Calculations on ordered ZnS<sub>0.6</sub>Te<sub>0.4</sub> in #139 with PET-OMat-S (machine-learned potential) yield a softest optical mode frequency at q = 0 (negative if unstable) of -130.0 1/cm. With DFT (PBE), we obtain for FeCo5Pt6 in Cmmm (+1.5% biaxial strain in the (001) plane) an a-axis length of 5.480 Å, a b-axis lattice constant of 22.75 Å, a lattice parameter c of 2.670 Å, a ρ of 15.18 g cm⁻³, an average nearest-neighbor distance of 2.670 Å and a shortest Pt–neighbor distance in the first coordination shell of 2.670 Å. Calculations on AlInScN<sub>3</sub> in #44 with DFT (r2SCAN) yield a calculated min. direct gap of 2.631 eV. With DFT (PBE), we obtain for W<sub>6</sub>C<sub>5</sub> in #12 an atomic volume of 11 Å³ per atom. With DFT (PBEsol), we obtain for rhombohedral AlBiO<sub>3</sub> in #161 ([0001] axis strained uniaxially by +1.2%) an a-axis length of 5.367 Å, a lattice parameter c of 13.46 Å, a ρ of 8.429 g cm⁻³, an average nearest-neighbor distance of 1.972 Å, a shortest O–neighbor distance in the first coordination shell of 1.886 Å and a mean lateral strain ε<sub>lat</sub> of -0.140 %. In the lab, unstrained AlBiO3 (R3c) shows a = 5.375, c = 13.391 Å (powder). In the lab, unstrained AlBiO3 (perovskite, R3c) shows a density of 8.201 g/cm³ (from unit-cell volume). Calculations on Au<sub>2</sub>SbBi in #123 with rev-vdW-DF2 yield a bulk modulus B of 78 GPa. Calculations on Pb2ZnI6 in P3m1 with PBEsol+D3 yield an atomic volume of 35 Å³ per atom. With PET-OMAD-S (machine-learned potential), we obtain for ordered Ga<sub>0.25</sub>Al<sub>0.75</sub>N in #215 (biaxially strained by -1% in the (001) plane) an E(ε) − E(0) of 1.794 meV per atom and a mean in-plane stress (negative in compression) of -2.755 GPa. Calculations on Cu<sub>3</sub>PSb in #25 with DFT (PBEsol) yield a ρ of 6.909 g cm⁻³, an average nearest-neighbor distance of 2.368 Å, an a-axis length of 3.128 Å, a b-axis lattice constant of 3.878 Å, a lattice parameter c of 6.804 Å and an average Sb-site bond length (6 nearest neighbors) of 2.655 Å. Calculations on lonsdaleite germanium with DFT (LDA) yield a softest optical mode frequency at q = 0 (negative if unstable) of 50.40 1/cm. With MACE-MPA-0 (machine-learned potential), we obtain for SrTi2ZrO6 in P4/mmm (at 12 GPa) an atomic volume of 11 Å³ per atom. Calculations on ordered Zr<sub>0.25</sub>Ti<sub>0.75</sub>O<sub>2</sub> in #65 with DFT (LDA) (remark: without LO-TO splitting) yield a highest phonon wavenumber at q = 0 (without LO–TO splitting) of 811 1/cm. Calculations on Cu<sub>3</sub>Rh in #65 (biaxially strained by +1.5% in the (001) plane) with DFT (r2SCAN) yield an electronic density of states near the Fermi level (within about 0.2 eV) of 0.700 states/eV per atom and an average Fermi velocity of 3.996 10⁵ m/s. Calculations on ZnHg<sub>2</sub>STe<sub>2</sub> in #156 (lattice fixed to that of Cd<sub>2</sub>ZnSTe<sub>2</sub>) with DFT (PBE) yield a stiffness matrix element C44 of 13.40 GPa, a ν<sub>H</sub> of 0.381, a polycrystalline longitudinal sound velocity of 2.876 km s⁻¹, an aggregate shear-wave velocity V<sub>S</sub> of 1.263 km s⁻¹ and a Debye temperature (elastic) of 135.6 K. With r²SCAN+rVV10+SOC, we obtain for MoWTaP<sub>3</sub> in #38 (+2.4% uniaxial deformation along [100], cell otherwise fixed) an electronic density of states near the Fermi level (within about 0.2 eV) of 0.421 states/eV per atom. Calculations on Al<sub>8</sub>Ni<sub>4</sub>Co<sub>3</sub>Rh in #123 (+2.25% [110]/[001] shear strain) with DFT (r2SCAN) yield a calculated energy gap of 0.0 eV. Calculations on CuAuHf<sub>4</sub> in #12 (biaxially strained by -2% in the (001) plane) with DFT (PBEsol) yield an atomic volume of 19 Å³ per atom. With DFT (PBE), we obtain for Pt2Ni2SiGe3 in Pm an atomic volume of 15 Å³ per atom. Calculations on ZnCdMg<sub>2</sub>O<sub>4</sub> in #123 (biaxially strained by -1% in the (110) plane) with DFT (PBEsol) yield a strain along the (110) plane normal of 0.783 %. Calculations on Hf2AuAl3 in R-3m (+2.4% biaxial strain in the (11-20) plane) with DFT (PBEsol) yield an electronic density of states near the Fermi level (within about 0.2 eV) of 0.688 states/eV per atom. Calculations on NiSi in P213 (on the lattice of RuSi) with DFT (PBE) yield an average nearest-neighbor distance of 2.387 Å and an average Ni-site bond length (13 nearest neighbors) of 2.709 Å. With PBE+D3(BJ), we obtain for ordered MoS<sub>1.25</sub>Se<sub>0.75</sub> in #6 (ordered Pm structure with 55% unlike-atom pairs) an energy difference ΔE with respect to the Pm arrangement having 50% dissimilar-atom pairs of -1.656 meV per atom. Calculations on laffittite (HgAgAsS<sub>3</sub>) (biaxially strained by +0.5% in the (001) plane) with DFT (PBE) yield an a-axis length of 6.818 Å, a b-axis lattice constant of 11.57 Å, a lattice parameter c of 7.880 Å, a ρ of 5.585 g cm⁻³, an average nearest-neighbor distance of 2.378 Å and a shortest As–neighbor distance in the first coordination shell of 2.285 Å. Experimentally, HgAgAsS3 (Cc) has a = 6.643, c = 7.732 Å (X-ray diffraction, on the paper's own axes). Experimentally, unstrained HgAgAsS3 (laffittite, Cc) has a density of 6.11 g/cm³. With DFT (PBEsol), we obtain for Hg₄SSeTe₂ in No. 111 an atomic volume of 31 Å³ per atom.